When monoclinic Sc2In2Al3As7 [#8] is calculated with PET-OMat-S (machine-learned potential) (remark: without LO-TO splitting), the highest-frequency Γ mode without LO–TO splitting is 245 cm-1. We ran WC on trigonal RbCoGaF6 [#162] and found that its total magnetic moment per atom is 0.4 Bohr magnetons per atom. When tetragonal Ti7Ru [#139] is calculated with DFT (PBEsol), the electronic density of states near the Fermi level (within about 0.2 eV) is 1.703 states/eV per atom, the Hill-averaged shear modulus GH is 33.20 GPa, the polycrystalline Young's modulus (Hill) is 91.98 GPa, the second-order elastic constant C11 is 195.8 GPa, the second-order elastic constant C12 is 101.7 GPa and the second-order elastic constant C13 is 107.8 GPa. We ran GAM on rhombohedral In6GaAs7 [#146] and found that its cell volume per atom is 30 Å^3/atom. When cubic Rb2LiInH6 [#225] is calculated with hybrid DFT (HSE06), the electron band mass is 0.40 m0. When monoclinic FeCo4Ni8 [#12] (under an applied pressure of 4 GPa) is calculated with DFT (PBEsol), the longest Fe bond length in the first coordination shell is 2.447 angstrom and the volumetric strain is -1.634 %. When orthorhombic CaAgSb [#62] ((001)-plane biaxial strain: +0.5%) is calculated with DFT (PBEsol), the energy difference ΔE with respect to the unstrained lattice is 0.261 meV per atom and the avg. in-plane stress (+ = tension) is 0.444 GPa. We ran DFT (PBEsol) on BaZrN2 [P4/nmm] (+1.5% uniaxial strain along [001]) and found that its electron band mass is 0.27 m0. When AgCuS [Cmcm] is calculated with DFT (r2SCAN), the electron band mass is 0.43 m0. We ran SCAN on tetragonal Ta2Au3 [#139] (remark: doubtful: it includes the strain energy of another functional's geometry) and found that its formation enthalpy is -0.2 eV per atom. We ran HSE12s on trigonal Ti2S3Te [#156] (under an applied pressure of 6 GPa) and found that its calculated E_gap is 0.0 eV. When Mo5Ge3 [I4/mcm] (-1.5% uniaxial strain along [110]) is calculated with DFT (r2SCAN), the unit-cell edge length a is 9.798 angstrom, the c-axis lattice parameter is 4.978 angstrom, the ρ is 9.698 g/cm³, the average nearest-neighbor distance is 2.548 angstrom, the min. Ge–1NN distance is 2.489 angstrom and the longest Ge bond length in the first coordination shell is 2.833 angstrom. In experiments on unstrained Mo5Ge3 (W5Si3 type, I4/mcm), a = 9.837, c = 4.973 Å. When tetragonal U2Nb [#139] is calculated with hybrid DFT (HSE06), the formation enthalpy is 0.1 eV per atom. When monoclinic Sn2GeCdSe4 [#6] is calculated with rVV10, the cell volume per atom is 27 Å^3/atom. When tetragonal YScIn2N4 [#119] (same cell size and shape as YScGa2N4) is calculated with hybrid DFT (HSE06), the calculated minimum direct band gap is 3.213 eV and the median energy of optical excitations is 7.523 eV. When MnNiGe [P63/mmc] (spins 90° spiral) is calculated with WC (remark: doubtful), the energy relative to the ferromagnetically initialized state is 22.95 meV per Mn atom. When tetragonal WAlGe [#107] is calculated with PET-OMat-S (machine-learned potential), the cell volume per atom is 15 Å^3/atom. We ran DFT (LDA) on tetragonal Cs3H2F [#139] and found that its electron band mass is 0.53 m0. We ran r2SCAN+SOC on tetragonal ZrV2WN2 [#99] and found that its electronic density of states near the Fermi level (within about 0.4 eV) is 0.505 states/eV per atom. When orthorhombic Sr3Cd2SnGe [#44] is calculated with PET-OMat-S (machine-learned potential), the cell volume per atom is 32 Å^3/atom. We ran HSE06+D3 on tetragonal nitrogen [#136] and found that its calculated minimum direct band gap is 9.374 eV and its orientationally averaged effective hole mass (harmonic average) is 5.133 m0. When N2 (Pa-3) is measured, the optical gap is 8.5 eV (film, 6 K, VUV absorption). We ran MACE-MPA-0 (machine-learned potential) on cubic ZrPdAuIn [#216] ((111)-plane biaxial strain: +2%) and found that its cell volume per atom is 19 Å^3/atom. We ran DFT (r2SCAN) on monoclinic Fe5CoNi [#8] ((100)-plane biaxial strain: -3%) and found that its electronic density of states near the Fermi level (within about 0.2 eV) is 0.644 states/eV per atom, its spin polarisation in the vicinity of the Fermi level is -61.49 %, its maximum site-projected spin moment is 2.873 μB, its energy difference ΔE with respect to the unstrained lattice is 21.94 meV per atom and its avg. in-plane stress (+ = tension) is -9.799 GPa. When rhombohedral AuAlSe2 [#166] is calculated with PET-OMAD-S (machine-learned potential), the formation enthalpy is -0.5 eV per atom.